rSCAN predicts that LiSi2N3 [Cmc21] has a theoretical band gap of 5.77 eV. Measurements on it find an optical gap of 6.4 eV (the energy of exciton creation, at an unstated temperature, by diffuse reflectance).

PBE gives LiAgS [F-43m] a lattice constant a of 6.008 Å, a density of 4.499 g/cm³, a mean distance to the nearest neighbour of 2.601 Å and a mean distance from Ag to its 4 nearest neighbours of 2.601 Å.

SevenNet-0 (machine-learned potential) predicts that a neutral Zr_{Ba} center in Ba2ZrSnO6 [Fm-3m] (40-atom host supercell, chemical potentials taken from the elemental phases) has a formation energy of 2.54 eV.

PBEsol gives the (100) surface of TiAu2 [I4/mmm] (5.1 Å film) a mean distance to the nearest neighbour of 2.688 Å, a distance between the film's outermost nuclei of 3.365 Å and a shortest distance between two atoms of 2.663 Å.

LDA predicts that Ge3Si3N8 [Cc] (remark: doubtful: it includes the strain energy of another functional's geometry) has a formation energy of -1.05 eV/atom.

PET-OMat-S (machine-learned potential) gives Ga2Al2Bi3As [Fmm2] a shear modulus (Hill average) of 24.30 GPa, a Young's modulus (Hill average) of 61.00 GPa, a highest zone-centre vibration of the computed cell of 304.7 cm⁻¹ and an energy of mixing from GaAlBi2 and GaAlAs2 in the P-4m2 structure of 21.68 meV/atom.

LDA predicts that an Al_{Fe} center in FeCoNi2B4 [Pm] (site fraction 1/4) has a lattice constant a of 3.874 Å, a lattice constant b of 2.955 Å, a lattice constant c of 5.324 Å, a mean distance from the doped site to its 7 nearest neighbours of 2.186 Å and a change in volume per atom of 1.667 %.

rev-vdW-DF2 predicts that a Cr_{W} center in TaWTe4 [P-6m2] (site fraction 1/4) (remark: doubtful) has a density of states within about 0.4 eV of the Fermi level of 0.438 states/eV per atom.